First-principles data

cerium iridium germanide CeIrGe₃ in I4mm / DFT (LDA) / D(E) averaged from about 0.4 eV below to about 0.4 eV above EF: 2.155 states/eV per atom / spin polarization P close to the Fermi level: 39.39 % / largest on-site spin moment: 0.497 Bohr magnetons; vs experimental value: ordered moment = 0.62 μB (for Ce, 1.5 K, powder neutron diffraction)